Calculated properties

DFT (PBEsol) run on ZrO2:Ti (Pca2₁, Ti on 6.25% of cation sites), (111)-oriented film at +1% biaxial strain, single Zr30Ti2O64 special quasirandom structure (remark: not checked against measurements) finished: lattice constant a = 5.282 Å, lattice constant b = 5.046 Å, lattice constant c = 5.067 Å
DFT-LDA run on wz-GaN:Zn,Ge with 4.17% Zn and 4.17% Ge as percentages of all cation sites, zero stress, one Ga44Zn2Ge2N48 special quasirandom structure (SQS) (remark: not checked against measurements) finished: lattice constant a = 3.153 Å, lattice constant c = 5.143 Å
r²SCAN+rVV10 run on beryllium-doped ZnO, hexagonal BN-like polymorph with planarity enforced, 8.33% cation-site doping, zero stress, one Zn44Be4O48 special quasirandom structure (SQS) (remark: not checked against measurements) finished: lattice constant a = 3.339 Å, lattice constant c = 4.515 Å
DFT (PBEsol) run on layered hexagonal phase of GaN containing zinc at 33.3% and tantalum at 16.7% of the cation sites, constrained to stay flat, zero stress, one Ga24Zn16Ta8N48 special quasirandom structure (SQS) (remark: not checked against measurements) finished: lattice constant a = 3.379 Å, lattice constant c = 4.694 Å
r2SCAN meta-GGA run on skutterudite-type NiSb3 finished: lattice constant a = 9.187 Å
DFT (PBEsol) run on Pca2₁ ZrO2 with Ca on 3.12% and Mo on 3.12% of the cation sites, zero stress, one Zr30CaMoO64 special quasirandom structure (SQS) (remark: not checked against measurements) finished: lattice constant a = 5.261 Å, lattice constant b = 5.054 Å, lattice constant c = 5.077 Å
DFT (PBEsol) run on wz-AlN:Be,Zr with 8.33% Be and 8.33% Zr as percentages of all cation sites, zero stress, one Al40Be4Zr4N48 special quasirandom structure (SQS) (remark: not checked against measurements) finished: lattice constant a = 3.143 Å, lattice constant c = 4.952 Å
r2SCAN meta-GGA run on wurtzite-type AlN with lanthanum substituted on 33.3% of the cation sites, (0001)-oriented film at -3% biaxial strain, single Al32La16N48 special quasirandom structure (remark: not checked against measurements) finished: lattice constant a = 3.285 Å, lattice constant c = 5.556 Å
r2SCAN meta-GGA run on polar orthorhombic (Pca21) HfO2 with Sc on 6.25% of the cation sites and compensating vacancies on 1.56% of the O sites, (111) film at +3% biaxial strain, one quasi-random Hf30Sc2O63 cell (remark: not checked against measurements) finished: lattice constant a = 5.315 Å, lattice constant b = 5.094 Å, lattice constant c = 5.116 Å
HSE06 hybrid DFT run on wz-AlN:B,La with 8.33% B and 8.33% La as percentages of all cation sites, zero stress, one Al40B4La4N48 special quasirandom structure (SQS) (remark: not checked against measurements) finished: lattice constant a = 3.168 Å, lattice constant c = 4.971 Å
DFT-LDA run on TiO2 (anatase, 8 f.u.) with Ti partially replaced by 1 Er and 1 Ta, relaxed to zero stress, lowest-energy configuration sampled, SG P1, axes as in ideal anatase, a ≤ b (remark: not checked against measurements) finished: lattice constant a = 3.762 Å, lattice constant b = 3.803 Å, lattice constant c = 9.953 Å, volume per formula unit = 35.59 Å³, largest deviation of a cell angle from 90° = 0.5 degrees
r2SCAN meta-GGA run on RuTaSi (Ima2, no. 46), lattice parameters ordered b > a > c finished: lattice constant a = 7.254 Å, lattice constant b = 11.141 Å, lattice constant c = 6.470 Å [measured: a = 7.132, b = 11.292, c = 6.547 Å (orthorhombic TiFeSi type, 300 K, powder XRD, on the paper's own axes)]
r²SCAN+rVV10 run on wurtzite-type AlN with chromium substituted on 41.7% of the cation sites, zero stress, one Al28Cr20N48 special quasirandom structure (SQS) (remark: not checked against measurements; an electronic state is unsure) finished: lattice constant a = 3.199 Å, lattice constant c = 4.837 Å
DFT (PBEsol) run on rutile iridium dioxide finished: lattice constant a = 4.4723 Å, lattice constant c = 3.1538 Å [measured: a = 4.498 Å (powder, X-ray diffraction)]
r2SCAN meta-GGA run on gallium-doped AlN, hexagonal BN-like polymorph with planarity enforced, 50% cation-site doping, zero stress, one Al24Ga24N48 special quasirandom structure (SQS) finished: lattice constant a = 3.297 Å, lattice constant c = 4.435 Å
r2SCAN meta-GGA run on layered hexagonal (held flat) AlN with In on 33.3% of the cation sites, stress-free, one quasi-random Al32In16N48 cell (remark: not checked against measurements) finished: lattice constant a = 3.429 Å, lattice constant c = 4.509 Å
DFT-LDA run on SrSnO3 perovskite, (111) epilayer with -2% biaxial strain, sp. gr. P21/c, pseudocubic a ≤ b ≤ c (remark: not checked against measurements) finished: lattice constant a = 3.966 Å, lattice constant b = 3.981 Å, lattice constant c = 3.981 Å, volume per formula unit = 62.81 Å³, mean bond angle at the anions that join octahedra = 155.2 degrees, largest deviation of a cell angle from 90° = 1.6 degrees
r2SCAN meta-GGA run on boron-doped Al0.75Sc0.25N, hexagonal BN-like polymorph with planarity enforced, 8.33% cation-site doping, film constrained in plane to the (0001) net of the wurtzite phase, equibiaxial strain -2%, alloy modeled by one Al32Sc12B4N48 SQS (remark: not checked against measurements) finished: lattice constant a = 3.146 Å, lattice constant c = 4.721 Å
DFT-LDA run on Co-substituted polar orthorhombic Hf0.5Zr0.5O2 with Co on 6.25% of cation sites and 3.12% of the O sites vacant to compensate it, zero stress, one Hf15Zr15Co2O62 special quasirandom structure (SQS) (remark: not checked against measurements) finished: lattice constant a = 5.172 Å, lattice constant b = 4.993 Å, lattice constant c = 5.026 Å
DFT (PBEsol) run on rutile polymorph of TiO2, (111) film biaxially strained by -0.5%, space group C2/m, indexed on the ideal rutile cell with a ≤ b (remark: not checked against measurements; its symmetry isn't settled) finished: lattice constant a = 4.577 Å, lattice constant b = 4.577 Å, lattice constant c = 2.940 Å, volume per formula unit = 30.79 Å³, largest deviation of a cell angle from 90° = 0.3 degrees
DFT-LDA run on zinc blende Ga0.75Sc0.25N with La on 4.17% of the cation sites, stress-free, one quasi-random Ga34Sc12La2N48 cell (remark: not checked against measurements) finished: lattice constant a = 4.585 Å
RPBE run on tetragonal Mo5Si3 (I4/mcm) finished: lattice constant a = 9.7244 Å, lattice constant c = 4.9428 Å [measured: a = 9.642, c = 4.905 Å (W5Si3 type)]
r2SCAN meta-GGA run on ScRh3C (Pm-3m) finished: lattice constant a = 4.069 Å [measured: a = 4.017 Å (filled Cu3Au type, slightly carbon-deficient ScRh3C1-x, in equilibrium with Rh and C)]
DFT-LDA run on (111) superlattice composed of the perovskites SrTiO3 and CaHfO3, 3 and 1 cation planes in turn, stress-free, space group R3, pseudocubic axes a ≤ b ≤ c (remark: not checked against measurements) finished: lattice constant a = 3.890 Å, lattice constant b = 3.890 Å, lattice constant c = 3.890 Å, volume per formula unit = 58.86 Å³, mean bond angle at the anions that join octahedra = 162.0 degrees, largest deviation of a cell angle from 90° = 0.2 degrees
HSE06 hybrid DFT run on wurtzite Al0.83Sc0.17N with Gd on 2.08% of the cation sites, stress-free, one quasi-random Al39Sc8GdN48 cell (remark: not checked against measurements) finished: lattice constant a = 3.194 Å, lattice constant c = 5.023 Å
r²SCAN+rVV10 run on polar orthorhombic (Pca21) Hf0.5Zr0.5O2 with La on 6.25% of the cation sites and Ta on 6.25% of the cation sites, stress-free, one quasi-random Hf14Zr14La2Ta2O64 cell (remark: not checked against measurements) finished: lattice constant a = 5.272 Å, lattice constant b = 5.079 Å, lattice constant c = 5.097 Å
r²SCAN+rVV10 run on perovskite-type BaZrO3 in which calcium replaces 4 of the barium atoms in 8 formula units, one quasi-random atomic arrangement, vanishing stress tensor, symmetry Pm, pseudo-cubic axes a, b, c from shortest to longest (remark: not checked against measurements) finished: lattice constant a = 4.105 Å, lattice constant b = 4.107 Å, lattice constant c = 4.114 Å, volume per formula unit = 69.36 Å³
HSE06 hybrid DFT run on wz-AlN with Zr and compensating vacancies on 12.5% and 4.17% of the cation lattice sites, respectively, zero stress, one Al40Zr6N48 special quasirandom structure (SQS) (remark: not checked against measurements) finished: lattice constant a = 3.185 Å, lattice constant c = 4.959 Å
r²SCAN+rVV10 run on polar orthorhombic (Pca21) ZrO2 with Gd on 3.12% of the cation sites, Ga on 3.12% of the cation sites and compensating vacancies on 1.56% of the O sites, stress-free, one quasi-random Zr30GdGaO63 cell (remark: not checked against measurements) finished: lattice constant a = 5.264 Å, lattice constant b = 5.072 Å, lattice constant c = 5.098 Å
DFT (PBEsol) run on (110) superlattice composed of the perovskites SrTiO3 and LaScO3, period of 1 + 1 cation layers, stress-free P21 structure, a ≤ b in pseudocubic notation (remark: not checked against measurements) finished: lattice constant a = 3.961 Å, lattice constant b = 3.964 Å, lattice constant c = 3.966 Å, volume per formula unit = 62.27 Å³, mean bond angle at the anions that join octahedra = 156.6 degrees, largest deviation of a cell angle from 90° = 0.6 degrees
DFT-LDA run on polar orthorhombic (Pca21) ZrO2 with Mo on 12.5% of the cation sites and compensating vacancies on 6.25% of the cation sites, stress-free, one quasi-random Zr26Mo4O64 cell (remark: not checked against measurements) finished: lattice constant a = 5.211 Å, lattice constant b = 4.999 Å, lattice constant c = 5.035 Å
DFT (PBEsol) run on rock-salt GaN doped with 41.7 at.% Er (cation basis), zero stress, one Ga28Er20N48 special quasirandom structure (SQS) (remark: not checked against measurements) finished: lattice constant a = 4.562 Å